Fe6Cu3PdNi2 in P4/mmm, (001) biaxial strain, ε = -1.5% by r2SCAN -> average volume per atom 11.8 A^3/atom
alpha-KrF2, at 2 GPa by LDA -> average volume per atom 14.8 A^3/atom
TiAl3-type Pd3In in I4/mmm, uniaxial [100] strain of +1.5% by r2SCAN -> average volume per atom 16.1 A^3/atom
Sr3MgO in Pm-3m by PET-OMat-S (machine-learned potential) -> average volume per atom 30.2 A^3/atom
ZrTi2N in Cmmm by WC -> average volume per atom 14.8 A^3/atom
C22H12S4 in P-1, at 4 GPa by rVV10 (remark: doubtful: the cell isn't fully relaxed) -> average volume per atom 9.3 A^3/atom [measured: C22H12S4 (P-1) at ambient pressure: volume = 10.92 Å³/atom (93 K, diffraction)]
rhombohedral Bi2Te3 in R-3m, uniaxial [0001] strain of +0.8% by HSE06+D3 -> average volume per atom 34.7 A^3/atom [measured: unstrained Bi2Te3 (R-3m): volume = 33.95 Å³/atom (diffraction)]
Y3AgCd2 in P-3m1 by MACE-MPA-0 (machine-learned potential) -> average volume per atom 25.8 A^3/atom
C4H8N2S2 in C2/c by HSE06+D3 -> average volume per atom 9.7 A^3/atom [measured: volume = 9.57 Å³/atom (273 K, diffraction)]
Cu2BiMnSe4 in I-42m by PBEsol -> average volume per atom 23.7 A^3/atom
Pb2SeBr2 in R-3m by r²SCAN+rVV10 -> average volume per atom 32.7 A^3/atom
Ba2SrY3Ag3Sn3 in Imm2 by HSE06 -> average volume per atom 29.7 A^3/atom
HfMo5 in Cmmm by r2SCAN -> average volume per atom 16.3 A^3/atom
Al4NP2Sb in Pm, Pm ordering, 46% unlike pairs by PET-OMAD-S (machine-learned potential) -> average volume per atom 19.1 A^3/atom
IrCo4Al2 in R3m by PBEsol -> average volume per atom 11.9 A^3/atom
ScV3CoO8 in Cc by PBE+U -> average volume per atom 11.4 A^3/atom
LaNiO3 in P4/mbm by MACE-MPA-0 (machine-learned potential) -> average volume per atom 11.8 A^3/atom [measured: LaNiO3 (R-3c): volume = 11.30 Å³/atom (diffraction)]
XeF4 in I4/m by r²SCAN+D3(BJ) -> average volume per atom 15.6 A^3/atom
Na6CrS4 in P63mc by r2SCAN -> average volume per atom 21.7 A^3/atom
RbPuCO5 in P63/mmc by r2SCAN -> average volume per atom 15.2 A^3/atom
Mg5ZnS4Te2 in P3m1 by PBEsol -> average volume per atom 25.2 A^3/atom
Hf2ZrSiSe8 in P-42m by PBEsol -> average volume per atom 22.1 A^3/atom
LaCdIn2Al4 in P4/mmm, uniaxial [110] strain of -1.5% by SevenNet-0 (machine-learned potential) (remark: doubtful: it relaxed to a cell whose proportions differ from the given one's by over 8%) -> average volume per atom 24.1 A^3/atom
Ni4GaSn2Sb in I4/mmm by PET-OMat-S (machine-learned potential) -> average volume per atom 17.3 A^3/atom
In3Ga5Se5S3 in P3m1 by HSE06+D3 -> average volume per atom 25.6 A^3/atom
In2AgSb in P4/mmm by PET-OMat-S (machine-learned potential) (remark: doubtful: it relaxed to a cell whose proportions differ from the given one's by over 8%) -> average volume per atom 25.0 A^3/atom
ordered In0.8Al0.2P0.8Sb0.2 in R3m, uniaxial [0001] strain of -0.5% by r2SCAN -> average volume per atom 26.2 A^3/atom
Sc2C in P-3m1 by LDA -> average volume per atom 17.0 A^3/atom
SrMgPt2Si2 in P-3m1 by PBEsol -> average volume per atom 18.9 A^3/atom
Fe3Al in Fm-3m, -0.75% uniaxial strain along [110] by PBEsol -> average volume per atom 11.3 A^3/atom
Na2IrF6 in P-31m by rev-vdW-DF2 -> average volume per atom 13.4 A^3/atom
Fe3Pt in P4/mmm by LDA -> average volume per atom 12.0 A^3/atom [measured: Fe3Pt (Pm-3m): volume = 12.97 Å³/atom (diffraction)]